- AuYSi [Cmc2₁, no. 36]: HSE06 hybrid DFT mean atomic volume 20.4 Å^3/atom [expt.: AuYSi (P63mc): volume = 20.03 Å³/atom (diffraction)]